r²SCAN+SOC gives NaDyS2 (space group R-3m) a net magnetic moment μ of 1.2 μB/atom.

HISS predicts that intermetallic MnFeZn₄ (space group P4/mmm, No. 123) (uniaxially strained by +1.6% along [100]) has a net magnetic moment μ of 1.2 μB/atom.

MGGAC predicts that Sr₂FeAuP₂ (strontium iron gold phosphide) (space group P6̄m2, No. 187) (remark: not the ground state) has a net magnetic moment μ of 0.5 μB/atom.

r2SCAN gives NbCoNiSi₂ (niobium cobalt nickel silicide) (space group F222, No. 22) a net magnetic moment μ of 0.2 μB/atom.

WC gives intermetallic Mn₂CoSn (space group F4̄3m, No. 216) (ε_biax = +1% in the (111) plane) (remark: doubtful: the run may have ended in a false, metastable or unconverged electronic or spin state) a net magnetic moment μ of 1.9 μB/atom. Experiment gives unstrained Mn2CoSn (F-43m) a saturation moment per atom of 0.745 μB (polycrystal, 5 K, SQUID).

PBEsol+SOC gives Ru3AgNi2 (space group P3m1) a net magnetic moment μ of 0.1 μB/atom.

r²SCAN+rVV10 gives CuF (copper fluoride) (space group I4/mmm, No. 139) a net magnetic moment μ of 0.0 μB/atom.

PBEsol+U gives paramontroseite VO2 (space group Pnma) (+2.4% biaxial strain in the (010) plane, other dimensions held) a net magnetic moment μ of 0.3 μB/atom.

PBEsol predicts that Cd₂Mn₅Te₇ (cadmium manganese telluride) (space group R3m, No. 160) (with the lattice vectors of Cd₂Zn₅Te₇) has a net magnetic moment μ of 1.7 μB/atom.

r²SCAN+rVV10 predicts that FeCr₂SnO₆ (iron chromium tin oxide) (space group R3, No. 146) has a net magnetic moment μ of 0.2 μB/atom.

rev-vdW-DF2+SOC gives Mn2SnS4 (space group Cmmm) (+0.75% shear strain between [010] and [100]) a net magnetic moment μ of 0.0 μB/atom.

WC gives MgMo₂Se₄ (magnesium molybdenum selenide) (space group Fd3̄m, No. 227) (remark: not the ground state) a net magnetic moment μ of 0.8 μB/atom.

PBEsol+SOC gives MnFeIrSn (space group Pmmm) a net magnetic moment μ of 1.4 μB/atom.

rMS-RPBEl gives MnAgCuSbS₄ (space group I4̄, No. 82) a net magnetic moment μ of 0.5 μB/atom.

PBEsol gives GdSbO₄ (space group P2/c, No. 13) a net magnetic moment μ of 1.2 μB/atom.

HSE06 predicts that ZrTaCoSi2 (space group F222) has a net magnetic moment μ of 0.4 μB/atom.

r2SCAN gives OsGaCl₆ (osmium gallium chloride) (space group R3̄m, No. 166) (remark: not the ground state) a net magnetic moment μ of 0.0 μB/atom.

LDA gives intermetallic CaFe₂Al₃ (space group P4/mmm, No. 123) (sheared by +2.25% between the [110] and [001] axes) a net magnetic moment μ of 0.4 μB/atom.

PBEsol gives Mn2Co3In (space group Cmmm) a net magnetic moment μ of 1.4 μB/atom.

r²SCAN+D3(BJ) predicts that ordered VTe₁.₇₅Se₀.₂₅ (space group P3m1, No. 156) has a net magnetic moment μ of 0.4 μB/atom.

rVV10 predicts that Hf₂TiSb (hafnium titanium antimonide) (space group P4/mmm, No. 123) has a net magnetic moment μ of 0.0 μB/atom.

LDA predicts that intermetallic VCrRu₂ (space group P4/mmm, No. 123) has a net magnetic moment μ of 0.6 μB/atom.

HSE06 gives intermetallic Fe₃Cd (space group Cmmm, No. 65) (remark: doubtful: a reported test of magnetic order or of stability may not show what is said of it) a net magnetic moment μ of 2.2 μB/atom.

PBEsol predicts that WVS₂Te₂ (space group P6̄m2, No. 187) has a net magnetic moment μ of 0.1 μB/atom.

PBEsol gives SrNiMn2 (space group R3m) (remark: not the ground state) a net magnetic moment μ of 1.4 μB/atom.

LAK gives B2 FeCo (ε_biax = -2% in the (111) plane) a net magnetic moment μ of 2.4 μB/atom. Experimentally, unstrained FeCo (ordered CsCl type, Pm-3m) has a saturation moment per atom of 2.5 μB (298 K, atomically ordered, approximate value).

r²SCAN+D4 predicts that AgCuSe₄O₁₀ (space group P1̄, No. 2) has a net magnetic moment μ of 0.0 μB/atom.

OFR2 gives L12 Pd₃Fe (space group Pm3̄m, No. 221) (ε_biax = +1.5% in the (110) plane) a net magnetic moment μ of 1.1 μB/atom. When unstrained Pd3Fe (Cu3Au type (L1_2), Pm-3m) is measured, the saturation moment per atom is 0.975 μB.

PBEsol predicts that intermetallic ZrNiCuZn (space group F4̄3m, No. 216) (with the lattice vectors of TiNiCuZn) has a net magnetic moment μ of 0.0 μB/atom.

LDA+U gives La₃FeO (lanthanum iron oxide) (space group Pm3̄m, No. 221) a net magnetic moment μ of 0.7 μB/atom.

PBEsol predicts that intermetallic CoNi₃Pt₂ (space group P3m1, No. 156) has a net magnetic moment μ of 0.7 μB/atom.

r2SCAN gives V₂HfS₂Se₄ (space group P3m1, No. 156) a net magnetic moment μ of 0.2 μB/atom.